First-principles data

Formula & Space group & Functional & Mean atomic volume [Å3/atom] & lab value \\
\hline
ErAG (erbium aluminum garnet) & - & optB86b-vdW & 11 & volume = 10.78 Å³/atom (293 K, diffraction) \\
Ba2GdInTe5 & Cmc2_1 & revPBE & 39 & volume = 35.32 Å³/atom (153 K, diffraction) \\